{"formula": "Li5PSe", "sg": "P4/mmm", "xc": "LDA", "volume per atom [Å³ per atom]": 14.4}
{"formula": "TaCoCu2Al4", "sg": "P4/mmm", "xc": "PBEsol", "volume per atom [Å³ per atom]": 13.6}
{"formula": "cubic Sr2ZrTaO6", "sg": "Fm-3m", "xc": "MACE-MPA-0 (machine-learned potential)", "volume per atom [Å³ per atom]": 14.0}
{"formula": "trigonal AgCu3Al6", "sg": "P3m1", "xc": "SevenNet-0 (machine-learned potential)", "volume per atom [Å³ per atom]": 15.8}
{"formula": "Ta3Mo4", "sg": "I4/mmm", "xc": "r²SCAN", "volume per atom [Å³ per atom]": 16.5}
{"formula": "BaCeCo2O6", "sg": "P4/mmm", "case": "at 4 GPa", "xc": "PBEsol", "volume per atom [Å³ per atom]": 10.6}
{"formula": "hexagonal TiTe2 (titanium(IV) telluride)", "sg": "P6_3/mmc", "xc": "rev-vdW-DF2", "volume per atom [Å³ per atom]": 27.4, "measured": "TiTe2 (P-3m1): volume = 26.76 Å³/atom (diffraction)"}
{"formula": "tetragonal PdSn5Sb4", "sg": "I4/mmm", "xc": "r²SCAN", "volume per atom [Å³ per atom]": 27.2}